Calculations on PbGa (C2/m) (in the unit cell of AlPb) with PBE+D3 yield a computed electronic band gap of 0.0 eV.

As measured, GeTe (R3m) has a shear modulus of 23.4 GPa (ultrasonic pulse-echo time of flight) and a Young's modulus of 50.9 GPa (resonant ultrasound spectroscopy at room temperature). Calculations on cubic GeTe with DFT (PBE) yield an isotropic shear modulus μ (Hill approximation) of 41.21 GPa, a Young's modulus (Voigt–Reuss–Hill average) of 96.20 GPa, a single-crystal elastic constant C11 of 145.0 GPa, a single-crystal elastic constant C12 of -0.20 GPa and a single-crystal elastic constant C44 of 27.66 GPa.

Calculations on TiV2NbO8 (Cmm2) with SevenNet-0 (machine-learned potential) yield a lowest zone-center optical phonon frequency (negative if imaginary) of -97.24 cm-1.

Experimentally, PbBr2 (Pnma) has a volume of 30.32 Å³/atom (diffraction). Calculations on PbBr2 (R-3m) (initial space group R-3m, form 2) with DFT (LDA) yield an average volume per atom of 32 Å3/atom.

Calculations on Nb4CN3 (C2/m) (atomic ordering with P-3m1 symmetry) with PET-MAD-S 1.6 (machine-learned potential) yield an average volume per atom of 11 Å3/atom.

With DFT (PBE), we obtain for Cd2SSe (R3m) (+1.8% shear strain between [11-20] and [0001]) an average nearest-neighbor distance of 2.597 Å, a shortest Se–neighbor distance in the first coordination shell of 2.655 Å and a maximum first-shell bond length around selenium of 2.684 Å.

As measured, BaO2 (I4/mmm) has a volume of 16.52 Å³/atom (diffraction). With DFT (PBE), we obtain for tetragonal BaO2 (I4/mmm) an average volume per atom of 17 Å3/atom.

With MACE-MPA-0 (machine-learned potential), we obtain for RuHfSr2O6 (C2/m) (biaxial ε_∥ = -2%, (001) plane) an average volume per atom of 13 Å3/atom.